Simulation summary

Compound; Space group; Case; Method; Remark; Maximum zone-center phonon frequency (no LO-TO splitting) [1/cm]; observed
C15 LaMg₂; Fd-3m; -; SevenNet-0 (machine-learned potential); without LO-TO splitting; 216; -
beta-Si3N4; P63/m; -1.5% uniaxial strain along [11-20]; r²SCAN; without LO-TO splitting; 1076; unstrained Si3N4 (P63/m): highest zone-centre phonon 1047 cm⁻¹ (Raman)
SrBeSbH; P3m1; -1.5% uniaxial strain along [0001]; DFT-LDA; without LO-TO splitting; 1498; -
HfPbGe₂O₈; P2/m; -; r²SCAN; without LO-TO splitting; 808; -
ordered Cs₀.₅Rb₀.₅SbF₄; C2; -; r²SCAN; without LO-TO splitting; 571; -
Ga₇PAs₆; I-4m2; -; MACE-MPA-0 (machine-learned potential); without LO-TO splitting; 334; -
AgAl₂AsSe₂; I-4m2; -; PET-OMat-S (machine-learned potential); without LO-TO splitting; 381; -
ordered InGa₀.₅Al₀.₅O₃; P-6m2; +2.4% biaxial strain in the (0001) plane; r²SCAN; without LO-TO splitting; 761; -
InB₃P₂As₂; Amm2; -; r²SCAN; without LO-TO splitting; 705; -
1T-palladium diselenide; -; -; optPBE-vdW; without LO-TO splitting; 213; PdSe2 (orthorhombic puckered pentagonal layered, Pbca): highest zone-centre phonon 271.5 cm⁻¹ (300 K, Raman)
stannite copper zinc germanium selenide; -; -; r²SCAN; without LO-TO splitting; 265; -
mercury zinc telluride Hg₂ZnTe₃; Imm2; -; PET-OMAD-S (machine-learned potential); without LO-TO splitting; 176; -